First-principles data

| Crystal | Symmetry | Functional | Result | lab value |
|---|---|---|---|---|
| cobalt indate (CoIn2O4) | Fd-3m | r2SCAN+U | calculated Eg^dir 1.61 eV | - |
| YBiO3 | R3c | HSE06 | calculated Eg^dir 4.70 eV; D_calc 7.03 g/cm^3; energy above the lowest-energy combination of other phases 64 meV atom⁻¹ | YBiO3 (defective fluorite-type cubic, Fm-3m): smallest direct gap = 3.6 eV (film, spectroscopic ellipsometry and optical transmission) |
| AgTa2F12 | P-1 | HSE06 | calculated Eg^dir 3.19 eV; calculated Eg (with SOC) 3.18 eV | - |
| Al2VTe4 | P-3m1 | HSE06 | calculated Eg^dir 1.28 eV | - |